* Co3CeB2 [P6/mmm]: BEEF-vdW ΔEf -0.44 eV per atom
* Mn3O4 [I41/amd]: r2SCAN0 lattice constant a 5.738 Å, lattice parameter c 9.423 Å; vs experimental value: a = 5.76, c = 9.46 Å (hausmannite)
* CdO [Fm-3m]: r2SCAN+D4 long-wavelength transverse optical (TO) phonon frequency 270 1/cm; vs experimental value: zone-centre TO phonon = 262 cm⁻¹
* wulfenite (MoPbO4) [I41/a]: r²SCAN bulk modulus 75 GPa; vs experimental value: bulk modulus = 70.8 GPa (wulfenite, single crystal, 298 K, adiabatic)
* spinel Fe2CdO4, r2SCAN+U relaxed structure: CAM-B3LYP computed smallest direct band-gap energy Eg,dir 6.56 eV; vs experimental value: Fe2CdO4 (alloy, Fd-3m): smallest direct gap = 2.1 eV (film, 130 nm, optical absorption)
* In3Ru [P42/mnm]: PBEsol lattice constant a 6.979 Å, lattice parameter c 7.236 Å; vs experimental value: a = 7.003, c = 7.247 Å (diffraction)
* TlCuSe2 [I-42d]: vdW-DF2 lattice constant a 6.180 Å, lattice parameter c 12.458 Å; vs experimental value: a = 5.83, c = 11.6 Å (chalcopyrite, 298 K)
* stannite SnCoCu2S4: LDA lattice constant a 5.262 Å, lattice parameter c 10.353 Å; vs experimental value: a = 5.396 Å (tetragonal)
* alpha-Ta: revTPSS G (polycrystalline average) 71.8 GPa, E_iso 193 GPa, isotropic Poisson's ratio 0.346, elastic constant C11 284 GPa, elastic constant C12 172 GPa, elastic constant C13 172 GPa; vs experimental value: shear modulus = 69.2 GPa (bcc), Young's modulus = 188 GPa (bcc), Poisson's ratio = 0.34 (bcc, 298 K), C11 = 267 GPa (bcc), C12 = 161 GPa (bcc, single crystal, 298 K)
* monoclinic WZnO4: HSE06, corrected for spin-orbit coupling computed smallest direct band-gap energy Eg,dir 4.55 eV
* rutile GeO2 [P42/mnm]: rev-vdW-DF2 ΔEf -1.76 eV per atom; vs experimental value: formation enthalpy = -580.2 kJ/mol (crII, 298.15 K)
* pyrochlore AgSbO3: optB86b-vdW ΔEf -1.05 eV per atom